Computed values

rhombohedral aluminum carbide, uniaxial strain ε = +1.2% along [11$\bar{2}$0]; r2SCAN meta-GGA; lattice parameter c: 24.90 Å; ρ: 2.968 g/cm3; average nearest-neighbor distance ⟨d$_{NN}$⟩: 1.961 Å; shortest Al nearest-neighbour distance: 1.914 Å; maximum distance from Al to its first-shell neighbors: 2.184 Å; mean lateral strain ε$_{lat}$: -0.252 %; vs expt.: unstrained Al4C3 (9R, R-3m): a = 3.33, c = 24.89 Å (X-ray diffraction); unstrained Al4C3 (D71, R-3m): density = 2.95 g/cm³
Ru$_2$IrNi$_2$Al$_5$ in P4mm, tetragonal, uniaxial strain ε = +3% along [100]; r2SCAN meta-GGA; lattice parameter c: 14.29 Å; ρ: 8.341 g/cm3; average nearest-neighbor distance ⟨d$_{NN}$⟩: 2.533 Å; shortest Al nearest-neighbour distance: 2.494 Å; maximum distance from Al to its first-shell neighbors: 3.063 Å; mean lateral strain ε$_{lat}$: -0.888 %
TlGeGaF$_6$ in P3, trigonal; DFT (PBEsol) (remark: doubtful); lattice parameter c: 5.730 Å
CaMg5As4 in P-3m1, -1.5% biaxial strain in the (10-10) plane; HSE06 hybrid DFT; lattice parameter c: 13.63 Å; ρ: 3.505 g/cm3; average nearest-neighbor distance ⟨d$_{NN}$⟩: 2.681 Å; shortest Ca nearest-neighbour distance: 3.030 Å; maximum distance from Ca to its first-shell neighbors: 3.075 Å; (10$\bar{1}$0) out-of-plane strain: 1.148 %
NaLuPo$_2$ in R$\bar{3}$m, rhombohedral, uniaxial strain ε = +0.8% along [11$\bar{2}$0]; r2SCAN meta-GGA; lattice parameter c: 23.04 Å; ρ: 7.702 g/cm3; average nearest-neighbor distance ⟨d$_{NN}$⟩: 3.167 Å; shortest Lu nearest-neighbour distance: 3.123 Å; maximum distance from Lu to its first-shell neighbors: 3.132 Å; mean lateral strain ε$_{lat}$: -0.199 %
hexagonal zinc telluride in P6$_3$mc, hexagonal, ε$_{biax}$ = +0.75% in the (10$\bar{1}$0) plane; r2SCAN meta-GGA; lattice parameter c: 7.154 Å; ρ: 5.551 g/cm3; average nearest-neighbor distance ⟨d$_{NN}$⟩: 2.649 Å; shortest Te nearest-neighbour distance: 2.649 Å; maximum distance from Te to its first-shell neighbors: 2.666 Å; (10$\bar{1}$0) out-of-plane strain: -0.529 %; vs expt.: unstrained ZnTe (F-43m): density = 5.636 g/cm³ (300 K); unstrained ZnTe (wurtzite, P63mc): a = 4.31, c = 7.09 Å (298 K)
Ga5Al2As4Sb3 in R3m, -1.5% biaxial strain in the (10-10) plane; r2SCAN meta-GGA; lattice parameter c: 70.28 Å; ρ: 5.082 g/cm3; average nearest-neighbor distance ⟨d$_{NN}$⟩: 2.485 Å; shortest Al nearest-neighbour distance: 2.436 Å; maximum distance from Al to its first-shell neighbors: 2.642 Å; (10$\bar{1}$0) out-of-plane strain: 0.940 %
Ga$_2$AlAsP$_4$ in Amm2, orthorhombic; r2SCAN meta-GGA (remark: doubtful: two programs disagree under PBEsol); lattice parameter c: 10.39 Å
Al$_7$P$_2$As$_3$Sb$_2$ in R3m, rhombohedral, ε$_{biax}$ = +3% in the (10$\bar{1}$0) plane; r2SCAN meta-GGA; lattice parameter c: 72.14 Å; ρ: 3.418 g/cm3; average nearest-neighbor distance ⟨d$_{NN}$⟩: 2.488 Å; shortest P nearest-neighbour distance: 2.421 Å; maximum distance from P to its first-shell neighbors: 2.499 Å; (10$\bar{1}$0) out-of-plane strain: -1.744 %
PdSnF6 in R-3, -0.75% biaxial strain in the (0001) plane; r2SCAN meta-GGA; lattice parameter c: 14.64 Å; ρ: 4.861 g/cm3; average nearest-neighbor distance ⟨d$_{NN}$⟩: 2.003 Å; shortest Pd nearest-neighbour distance: 2.149 Å; maximum distance from Pd to its first-shell neighbors: 2.149 Å; (0001) out-of-plane strain: 0.464 %; vs expt.: unstrained PdSnF6 (LiSbF6 type, R-3): c = 14.64 Å
SrCaBr$_2$ in R$\bar{3}$m, rhombohedral, uniaxial strain ε = +3% along [1$\bar{1}$00]; r2SCAN meta-GGA; lattice parameter c: 29.04 Å; ρ: 2.911 g/cm3; average nearest-neighbor distance ⟨d$_{NN}$⟩: 3.080 Å; shortest Br nearest-neighbour distance: 3.048 Å; maximum distance from Br to its first-shell neighbors: 3.173 Å; mean lateral strain ε$_{lat}$: -0.689 %
InGa$_2$AsSb$_2$ in P3m1, trigonal, ε$_{biax}$ = -4.5% in the (10$\bar{1}$0) plane; r2SCAN meta-GGA; lattice parameter c: 10.19 Å; ρ: 5.810 g/cm3; average nearest-neighbor distance ⟨d$_{NN}$⟩: 2.561 Å; shortest Ga nearest-neighbour distance: 2.528 Å; maximum distance from Ga to its first-shell neighbors: 2.643 Å; (10$\bar{1}$0) out-of-plane strain: 3.495 %
chalcopyrite magnesium germanium phosphide, ε$_{biax}$ = -2% in the (100) plane; HSE06 hybrid DFT; lattice parameter c: 10.40 Å; ρ: 3.059 g/cm3; average nearest-neighbor distance ⟨d$_{NN}$⟩: 2.367 Å; shortest P nearest-neighbour distance: 2.311 Å; maximum distance from P to its first-shell neighbors: 2.528 Å; (100) out-of-plane strain: 1.918 %; vs expt.: unstrained MgGeP2 (sphalerite, F-43m): density = 2.92 g/cm³ (298 K, X-ray)
alpha-copper gallium oxide, ε$_{biax}$ = +0.5% in the (10$\bar{1}$0) plane; HSE06 hybrid DFT; lattice parameter c: 17.22 Å; ρ: 6.208 g/cm3; average nearest-neighbor distance ⟨d$_{NN}$⟩: 1.894 Å; shortest Ga nearest-neighbour distance: 1.988 Å; maximum distance from Ga to its first-shell neighbors: 1.998 Å; (10$\bar{1}$0) out-of-plane strain: -0.366 %; vs expt.: unstrained CuGaO2 (R-3m): density = 6.034 g/cm³ (X-ray); unstrained CuGaO2 (delafossite, R-3m): a = 2.977, c = 17.171 Å
KYS2 in R-3m, +1% biaxial strain in the (11-20) plane; r2SCAN meta-GGA; lattice parameter c: 22.16 Å; ρ: 3.036 g/cm3; average nearest-neighbor distance ⟨d$_{NN}$⟩: 2.878 Å; shortest K nearest-neighbour distance: 3.208 Å; maximum distance from K to its first-shell neighbors: 3.231 Å; (11$\bar{2}$0) out-of-plane strain: -0.496 %; vs expt.: unstrained KYS2 (R-3m): c = 21.884 Å (X-ray diffraction)
cadmium cyanamide in R$\bar{3}$m, rhombohedral, uniaxial strain ε = +0.75% along [11$\bar{2}$0]; r2SCAN meta-GGA; lattice parameter c: 14.53 Å; ρ: 4.774 g/cm3; average nearest-neighbor distance ⟨d$_{NN}$⟩: 1.513 Å; shortest C nearest-neighbour distance: 1.228 Å; maximum distance from C to its first-shell neighbors: 1.228 Å; mean lateral strain ε$_{lat}$: -0.213 %; vs expt.: unstrained CdCN2 (R-3m): a = 3.532, c = 14.555 Å (diffraction)
Ca3MgCu2 in P4/mmm, -1% biaxial strain in the (100) plane; r2SCAN meta-GGA; lattice parameter c: 11.77 Å; ρ: 3.035 g/cm3; average nearest-neighbor distance ⟨d$_{NN}$⟩: 3.117 Å; shortest Ca nearest-neighbour distance: 3.036 Å; maximum distance from Ca to its first-shell neighbors: 3.075 Å
WO3 in P-421m, -0.75% biaxial strain in the (100) plane; HSE06 hybrid DFT; lattice parameter c: 3.870 Å; ρ: 6.950 g/cm3; average nearest-neighbor distance ⟨d$_{NN}$⟩: 1.776 Å; shortest O nearest-neighbour distance: 1.754 Å; maximum distance from O to its first-shell neighbors: 2.084 Å; (100) out-of-plane strain: 1.417 %; vs expt.: unstrained WO3 (P21/c): density = 7.16 g/cm³
LaBiO$_3$ in R$\bar{3}$, rhombohedral, pressure: 2 GPa; r2SCAN meta-GGA (remark: doubtful: two programs disagree under PBEsol); lattice parameter c: 14.57 Å
BaRhCu$_2$ in R3m, rhombohedral; r2SCAN meta-GGA (remark: doubtful: two programs disagree under PBEsol); lattice parameter c: 16.20 Å
WNi$_3$Cd$_2$ in P4/mmm, tetragonal; r2SCAN meta-GGA (remark: doubtful); lattice parameter c: 10.99 Å
Y$_3$Au$_2$In in P4/mmm, tetragonal, ε$_{biax}$ = -2% in the (100) plane; r2SCAN meta-GGA; lattice parameter c: 10.94 Å; ρ: 8.997 g/cm3; average nearest-neighbor distance ⟨d$_{NN}$⟩: 3.100 Å; shortest Au nearest-neighbour distance: 3.056 Å; maximum distance from Au to its first-shell neighbors: 3.138 Å; (100) out-of-plane strain: 2.321 %
calcium hafnate in R3c, rhombohedral; HSE06 hybrid DFT (remark: doubtful: two programs disagree under PBEsol); lattice parameter c: 14.26 Å
HfIrPtNi in Pmmm, orthorhombic; r2SCAN meta-GGA (remark: doubtful: the cells may be in different spin or electronic states, so their differences needn't come from the stated change); lattice parameter c: 4.006 Å